DFT (PBE) predicts that pyrite IrTe₂ has a N(E) within ~0.4 eV of EF of 0.664 states/eV per atom.
rigid-ion Morse (force field) predicts that O₃SiZn [Pnma, No. 62] (remark: without LO-TO splitting) has an ω_max(Γ) of 938 cm^-1.
DFT (PBE) gives Zr6FeTe2 [P-62m] (-3% biaxial strain in the (0001) plane) a V/N of 20.6 A^3/atom.
SevenNet-l3i5 (machine-learned potential) predicts that Nb2CrN3 [P-6m2] has a frequency of the lowest Γ-point optical mode (negative values denote imaginary frequencies) of -82.46 cm^-1.
DFT (PBE) gives ordered Ge₀.₅Si₀.₅C [I4̄2d, No. 122] a V/N of 11.3 A^3/atom.
MACE-MPA-0 (machine-learned potential) gives LaMnFe [Imma] a heat of formation of 0.13 eV atom⁻¹.
SCAN gives an ultrathin sheet of BiClTe (uniaxial strain of -1.6% parallel to the shortest primitive vector) a strain energy Es of 1.358 meV atom⁻¹ and a uniaxial membrane stress (negative in compression) of -0.508 N/m.
DFT (PBEsol) predicts that Mo4SSeTe6 [Pm] has a calculated minimum direct energy gap of 0.662 eV.
PET-MAD-S 1.6 (machine-learned potential) predicts that LiBeBi [P63/mmc] has an arithmetic mean of the Voigt and Reuss shear moduli of 21.21 GPa, a modulus of elasticity (Hill average) of 53.56 GPa, a C11 of 131.2 GPa, a C12 of 38.05 GPa, a C13 of 7.53 GPa and a C33 of 39.17 GPa.
DFT (PBE) predicts that InCu7O4 [C2/m] (+2.4% biaxial strain in the (001) plane) has a V/N of 15.0 A^3/atom.
rigid-ion Morse (force field) predicts that SnSiO4 [Cmmm] (-1% biaxial strain in the (010) plane) has a V/N of 9.9 A^3/atom.
MACE-MPA-0 (machine-learned potential) gives HfNi₄Si₄Zr [Cmmm, No. 65] a heat of formation of -0.80 eV atom⁻¹.
rSCAN gives Cd₃PbSeTe₄Zn [C222, No. 21] (lattice parameters set to Cd₃ZnHgSeTe₄ values) a calculated minimum direct energy gap of 1.141 eV.
PET-OMat-S+D3(BJ) (machine-learned potential) predicts that an ultrathin sheet of PtS₄Zr (uniaxial strain of +0.8% parallel to the shortest primitive vector) has a strain energy Es of 0.569 meV atom⁻¹ and a uniaxial membrane stress (negative in compression) of 0.667 N/m.
DFT (PBEsol) gives CaO₆Pb₂Sr [P4/mmm, No. 123] a heat of formation of -1.61 eV atom⁻¹.
DFT (PBEsol) gives LiF [Fm-3m] (+1.6% uniaxial strain along [001]) a frequency of the lowest Γ-point optical mode (negative values denote imaginary frequencies) of 257.8 cm^-1, an average high-frequency dielectric constant of 2.081, a polarization-averaged long-wavelength refractive index of 1.442 and a birefringence (ne − no) of 0.004. In experiments on unstrained LiF (Fm-3m), the electronic permittivity is 1.9 (from n squared) and the refractive index is 1.3921 (at 587.56 nm, 293 K).
GLLB-SC predicts that a sheet of In4TeSe2S has an electron effective mass of 0.22 m_0.
DFT (PBEsol) predicts that Cu₂In₃Sn [Amm2, No. 38] has a N(E) within ~0.2 eV of EF of 0.372 states/eV per atom.
PBE+U predicts that Cr₄Mn₃O₁₂Pb [Im3̄, No. 204] has a net magnetic moment μ of 1.15 Bohr magnetons per atom.
DFT (PBE) gives 4H-SZn ((0001) biaxial strain, ε = -3%) an a of 3.733 Å, a unit-cell edge length c of 12.82 Å, a mass density of 4.183 g cm⁻³, a ⟨dNN⟩ of 2.320 Å, a shortest Zn nearest-neighbour distance of 2.320 Å and a first-shell Zn bond distance (max.) of 2.348 Å. In the lab, unstrained SZn (4H, P63mc) shows a = 3.814, c = 12.46 Å. In the lab, unstrained SZn (phase not stated) shows a density of 4.04 g/cm³.
r2SCAN meta-GGA gives an ultrathin sheet of GeSe₂ (both in-plane lattice constants changed by +3.2%) a strain energy Es of 22.99 meV atom⁻¹ and a mean in-plane stress (σxx + σyy)/2 (negative in compression) of 2.883 N/m.
DFT (PBEsol) predicts that YSc2AlN4 [I4/mmm] has a calculated VBM–CBM gap of 0.28 eV.
DFT (PBE) predicts that CrF₁₂IrK₆ [R3̄m, No. 166] (under an applied pressure of 2 GPa) has a highest spin moment of any atom of 2.800 μB.
PET-OMAD-S (machine-learned potential) gives BaTe₃Zr [Pnma, No. 62] an incompressibility of 37 GPa.